First-principles data

r²SCAN gives SnSi₄C [Imm2] a theoretical band gap of 0.0 eV.

HSE12 predicts that TiO₂ (titanium(IV) oxide) [P6₃/mmc] has a theoretical band gap of 5.5 eV. Measurements on TiO2 (I41/amd) find a band gap of 3.4 eV.

r2SCAN+SOC predicts that Mg2LaPd [Cmcm] has a theoretical band gap of 0.0 eV.

PBEsol predicts that Ag2SiS3 [Cmc21] has a theoretical band gap of 1.1 eV.

r²SCAN predicts that a (110)-oriented surface of cesium nickel sulfide Cs₂Ni₃S₄ [Fmmm] (5.0 Å film) (remark: doubtful: the cells may differ in a second way, such as a distortion that only some of them made, so their differences needn't come from the stated change) has a theoretical band gap of 0.2 eV.

r²SCAN gives a (101̄0)-oriented surface of FePt₅ intermetallic [P6̄2m] (4.1 Å film) a theoretical band gap of 0.0 eV.

HSE03 gives a nanosheet of molybdenum rhenium sulfide MoReS₄ [Cm] (2 layers) a theoretical band gap of 0.7 eV.

HSEsol gives a (101̄0)-oriented surface of Ca₃Pt₂In₃ intermetallic [P6̄2m] (19.1 Å film) a theoretical band gap of 0.0 eV.

HISS gives a (110)-oriented surface of indium gold antimonide InAu₂Sb [P4/mmm] (8.4 Å film) a theoretical band gap of 0.0 eV.

r2SCAN+SOC gives BaRhCu₂ intermetallic [R3̄m] a theoretical band gap of 0.0 eV.

PBEsol+DMFT predicts that SrPd₃Ag₂ intermetallic [P6/mmm] has a theoretical band gap of 0.0 eV.

HSE06 predicts that a (100)-oriented surface of WRh₃ intermetallic [Pmmn] (6.5 Å film) has a theoretical band gap of 0.0 eV.

HSE06 predicts that a (010)-oriented surface of rubidium strontium tin selenide Rb₂SrSn₂Se₄ [C2/m] (8.4 Å film) has a theoretical band gap of 1.9 eV.

r2SCAN+D3(BJ)-ATM predicts that the (110) surface of Zr8N3O2 [C2/m] (5.5 Å film) has a theoretical band gap of 0.0 eV.

HSE06 gives a (110)-oriented surface of TiTaNbIr intermetallic [F4̄3m] (11.2 Å film) a theoretical band gap of 0.0 eV.

HSEsol predicts that a (101)-oriented surface of ordered Zr₀.₂Ti₀.₈ [I4/m] (10.5 Å film) has a theoretical band gap of 0.0 eV.

AM05 predicts that Co₂NiPtCu₆ intermetallic [Pm] has a theoretical band gap of 0.0 eV.

vdW-DF3-opt1 predicts that HfPd₅In₄ intermetallic [P4/mmm] has a theoretical band gap of 0.0 eV.

r2SCAN+rVV10 gives a (112̄0)-oriented surface of zirconium aluminum nitride Zr₂AlN [R3̄m] (6.4 Å film) a theoretical band gap of 0.0 eV.

LDA gives the (10-10) surface of YCuPb [P63mc] (15.8 Å film) a theoretical band gap of 0.0 eV.

HSE06 predicts that a (100)-oriented surface of tetragonal cesium strontium chloride (15.5 Å film) has a theoretical band gap of 5.9 eV.

HSE06 predicts that Pd₂Cu₇Al₂Sn intermetallic [Imm2] has a theoretical band gap of 0.0 eV.

HSE06 gives CoSn8 [P-62m] a theoretical band gap of 0.0 eV.

HSE06 gives RuAsSe [P2₁/c] a theoretical band gap of 1.2 eV.

HSE12s gives ordered Ba₀.₅Ca₀.₅ [P4/nmm] a theoretical band gap of 0.0 eV.

r²SCAN gives a (112̄0)-oriented surface of titanium niobium carbide TiNb₃C₃ [R3m] (6.2 Å film) a theoretical band gap of 0.0 eV.

PBEsol gives a (010)-oriented surface of cadmium mercury oxide Cd₂HgO₃ [Imm2] (10.8 Å film) a theoretical band gap of 0.2 eV.

HISS+SOC predicts that a sheet of TeAsI [P21/m] (1 layer) has a theoretical band gap of 1.7 eV.

HSE06 gives a (100)-oriented surface of magnesium iridium germanide MgIrGe [P4/nmm] (6.1 Å film) a theoretical band gap of 0.0 eV.

LDA predicts that Sc₂Pd₃Sn₂ intermetallic [R3m] has a theoretical band gap of 0.0 eV.

HSE06 predicts that Ag2HgSnSeSTe2 [Cm] has a theoretical band gap of 0.3 eV.

PBEsol+DMFT predicts that NiCu [R-3m] has a theoretical band gap of 0.0 eV.